Calculated properties

[MS0] LuBr3 in P63/m: volume per atom = 36.5 Å³ per atom
[r2SCAN+SOC] V5Ru3 in P4/mmm, No. 123, ε_biax = +0.75% in the (001) plane: volume per atom = 13.4 Å³ per atom
[PBEsol] In3GaTa4O16 in C2, No. 5: volume per atom = 11.7 Å³ per atom
[PBEsol] Ag5NO4Se in P4/nmm, No. 129: volume per atom = 14.2 Å³ per atom
[HSE06+D3(BJ)] C10Br8N2 in P21/c, No. 14, at a pressure of 2 GPa: volume per atom = 18.1 Å³ per atom
[vdW-DF3-opt2] CaMg2Au2 in I4/mmm: volume per atom = 22.1 Å³ per atom
[rev-vdW-DF2] Sn2MgO3 in P21/m, No. 11: volume per atom = 18.1 Å³ per atom
[r²SCAN] Ag2HgSiSe2Te2 in Cm, No. 8, ordering with Cm symmetry, 58% of pairs unlike: volume per atom = 28.5 Å³ per atom
[BEEF-vdW] NpRh2Ge2 in I4/mmm (remark: doubtful: the cells may be in different spin or electronic states, so their differences needn't come from the stated change): volume per atom = 18.2 Å³ per atom
[PBEsol] Mn3Si2Te6 in P-31c, at 3 GPa (remark: not the ground state): volume per atom = 22.6 Å³ per atom
[PBEsol] ZnBH5 in C2/c: volume per atom = 8.0 Å³ per atom
[PET-OMAD-S+D3(BJ) (machine-learned potential)] bismuth telluride (Bi2Te3) in P-3m1, No. 164, ε_biax = +2% in the (0001) plane: volume per atom = 32.7 Å³ per atom; vs experimental value: unstrained Bi2Te3 (R-3m): volume 33.87 Å³/atom (diffraction)
[HSE06] Al6NP4As in P3m1, No. 156: volume per atom = 19.1 Å³ per atom
[PBEsol] Pd6CoIn2 in C2/m: volume per atom = 15.3 Å³ per atom
[r²SCAN] calcium hydride (CaH2) in P4/nmm, No. 129: volume per atom = 12.1 Å³ per atom; vs experimental value: CaH2 (Pnma): volume 12.23 Å³/atom (293 K, diffraction)
[SevenNet-l3i5 (machine-learned potential)] Ag2CdSnS4 in Ama2: volume per atom = 25.4 Å³ per atom
[PBEsol] SnGe12Si in R3m, No. 160: volume per atom = 23.4 Å³ per atom
[HSE06] LaAu3Al2 in P6/mmm, No. 191: volume per atom = 20.1 Å³ per atom
[PBEsol] TaCo3Al2 in P4/mmm, No. 123: volume per atom = 12.0 Å³ per atom
[PET-OMat-S (machine-learned potential)] NiAgCu12Ge2 in Imm2, No. 44, ε_biax = -1.2% in the (001) plane: volume per atom = 12.5 Å³ per atom
[PET-OMAD-S (machine-learned potential)] In5As2Sb3 in R-3m, No. 166: volume per atom = 25.4 Å³ per atom
[r²SCAN] B2 zinc oxide: volume per atom = 9.3 Å³ per atom; vs experimental value: ZnO (P63mc): volume 11.90 Å³/atom (293 K, diffraction)
[r²SCAN] strontium peroxide (SrO2) in Pa-3, No. 205: volume per atom = 16.0 Å³ per atom; vs experimental value: SrO2 (I4/mmm): volume 13.76 Å³/atom (diffraction)
[PET-OMat-S (machine-learned potential)] Ca2Co2CuO5 in Amm2: volume per atom = 12.4 Å³ per atom